Calculated properties

When SnZn4Te4Se (space group #8) is calculated with DFT (r2SCAN), the calculated E_g is 1.20 eV. We ran AM05 on Ag2Al2STe3 (space group P1) (P1 order with 42% unlike pairs) and found that its calculated E_g is 0.97 eV. We ran rVV10+SOC on BaGe2 (barium digermanide) (space group #191) and found that its calculated E_g is 0.00 eV. Experimentally, BaGe2 (orthorhombic, Pnma) has a band gap of 1.0 eV. We ran hybrid DFT (HSE06) on ordered LaTa0.5Nb0.5O4 (space group #5) (biaxial ε_∥ = +0.8%, (100) plane) and found that its calculated E_g is 5.46 eV. When Rb2SBr4 (space group I4/mmm) (+4.5% shear strain between [100] and [001]) is calculated with GW (G₀W₀@r2SCAN), the calculated E_g is 4.36 eV. When Cu5RhPt4 (space group #12) is calculated with DFT (PBEsol), the calculated E_g is 0.00 eV. We ran N12-SX on Ti6TlInN2 (space group P4/mmm) and found that its calculated E_g is 0.00 eV. When 8H-silicon carbide (sheared by +3.6% between the [11-20] and [1-100] axes) is calculated with CAM-B3LYP, the calculated E_g is 5.59 eV. Experimentally, unstrained SiC (8-layer polytype, P63mc) has a band gap of 2.8 eV (optical). When SnAg2S2Te (space group #36) (under uniaxial strain of +1.5% in the [100] direction) is calculated with vdW-DF-cx, the calculated E_g is 0.16 eV. We ran hybrid DFT (HSE06) on Pt5Os4 (space group #139) and found that its calculated E_g is 0.00 eV. When HfMn2Ga4 (space group Immm) is calculated with hybrid DFT (HSE06), the calculated E_g is 0.00 eV. When cubic gallium nitride (-2.4% strain along the [110] axis, no transverse cell relaxation) is calculated with HSE06@PBE, the calculated E_g is 3.09 eV. Experiment gives unstrained GaN (zincblende, F-43m) a band gap of 3.3 eV (0 K, direct). We ran DFT (r2SCAN) on In3ZnCo8Mn4 (space group #221) (biaxial ε_∥ = +0.5%, (110) plane) and found that its calculated E_g is 0.00 eV. When Mg2BaP2 (space group #139) is calculated with hybrid DFT (HSE06), the calculated E_g is 1.30 eV. When AgMg2O6I (space group #146) (88% unlike-species pairs, R3 ordering) is calculated with DFT (PBEsol), the calculated E_g is 0.00 eV. We ran hybrid DFT (HSE06) on Ga2AuAgSe4 (space group #82) (under uniaxial strain of +0.75% in the [100] direction) and found that its calculated E_g is 0.81 eV. We ran hybrid DFT (HSE06) on ordered CaBiO2I0.25Br0.75 (space group #8) (biaxial ε_∥ = -1%, (010) plane) and found that its calculated E_g is 4.10 eV. When Ge2Si11C (space group Imm2) (+1.6% biaxial strain in the (100) plane) is calculated with GFN1-xTB (tight binding), the calculated E_g is 0.16 eV. When Na2NiSnO4 (space group P2/m) (spins parallel) is calculated with PBEsol+U, the calculated E_g is 1.74 eV. We ran r2SCAN-L on Sc6In2N (space group Fm-3m) (-1.5% biaxial strain in the (111) plane) and found that its calculated E_g is 0.00 eV. We ran hybrid DFT (HSE06) on SnCd2PbSe4 (space group #5) and found that its calculated E_g is 0.36 eV. When TiRbBr3 (space group #194) is calculated with DFT (LDA), the calculated E_g is 0.00 eV. We ran DFT (LDA) on Ga2PdLaSi (space group #107) and found that its calculated E_g is 0.00 eV. When ZrPt3TeSe7 (space group #156) (at a pressure of 0.5 GPa) is calculated with GFN1-xTB (tight binding) (remark: doubtful: it relaxed to a cell whose proportions differ from the given one's by over 8%), the calculated E_g is 0.00 eV. We ran r2SCAN+D3(BJ) on CO2 (carbon dioxide) (space group #60) (biaxial ε_∥ = -2.25%, (100) plane) and found that its calculated E_g is 7.35 eV. We ran HSEsol on In4Pd2GaAl (space group P-6m2) and found that its calculated E_g is 0.00 eV. We ran GW (G₀W₀@r2SCAN) on InAlAs2 (space group P3m1) and found that its calculated E_g is 1.54 eV. We ran GW (G₀W₀@r2SCAN) on Li3TaO4 (space group I-43m) and found that its calculated E_g is 6.94 eV. When Li3TaO4 (alloy, Fm-3m) is measured, the band gap is 4.65 eV. When C20Cl14N4 (space group #2) (at a pressure of 3 GPa) is calculated with WC, the calculated E_g is 1.18 eV. We ran DFT (r2SCAN) on Al2La2SrGe4 (space group #2) (ordered C2/m structure) and found that its calculated E_g is 0.00 eV. When antifluorite potassium hexabromoiridate(IV) is calculated with HSE12s, the calculated E_g is 0.00 eV. We ran r2SCAN+rVV10 on Ir4CoY (space group #65) and found that its calculated E_g is 0.00 eV.